Task: estimate the r²SCAN result for Bi1 Cs1 I6 Pb1 [No. 149].
Answer: density 4.443 g/cm³, mean distance to the nearest neighbour 3.203 Å, lattice constant a 8.159 Å, lattice constant c 8.496 Å and mean distance from the I site to its 2 nearest neighbours 3.172 Å

Task: estimate the r2SCAN+SOC result for Bi2 Sb1 Y3 [No. 164].
Answer: formation energy -1.2 eV/atom

Task: estimate the PBEsol result for C2 Ta2 V1 W1 [No. 6].
Answer: volume 13 Å³/atom

Task: estimate the rev-vdW-DF2 result for Ni4 W1 [No. 87] (remark: doubtful: it includes the strain energy of another functional's geometry).
Answer: formation energy -0.1 eV/atom

Q: What does r²SCAN give for AuAlSe2 [R-3m]?
A: The volume is 23 Å³/atom.

In the lab, WB2 (P6/mmm) shows a volume of 8.03 Å³/atom (diffraction).
Q: What does r²SCAN give for WB2 [Cmmm]?
A: The volume is 9 Å³/atom.

Q: What does r²SCAN give for Cr2FeIr9 [P-3m1]?
A: The formation energy is -0.2 eV/atom.

Task: estimate the r²SCAN result for Al2 As2 In1 P1 [No. 6] (remark: without LO-TO splitting).
Answer: highest zone-center phonon frequency 431 cm-1

Task: estimate the HSE06 result for Hf1 Si1 [No. 216].
Answer: theoretical band gap 0.5 eV

Measurements on I1 Na1 O3 (orthorhombic, Pnma) find a density of 4.277 g/cm³ (290.65 K).
Task: estimate the r²SCAN result for I1 Na1 O3 [No. 160].
Answer: density 3.683 g/cm³, mean distance to the nearest neighbour 1.929 Å, lattice constant a 6.004 Å and mean distance from the Na site to its 12 nearest neighbours 3.126 Å

Q: What does LDA give for Se1 Te5 Ti3 [No. 157] (remark: doubtful: it includes the strain energy of another functional's geometry)?
A: The formation energy is -0.8 eV/atom.

Task: estimate the HSE12s result for In1 N1 Zn2 [No. 194] (with the lattice vectors of Mg2InN).
Answer: density of states within about 0.2 eV of the Fermi level 0.247 states/eV per atom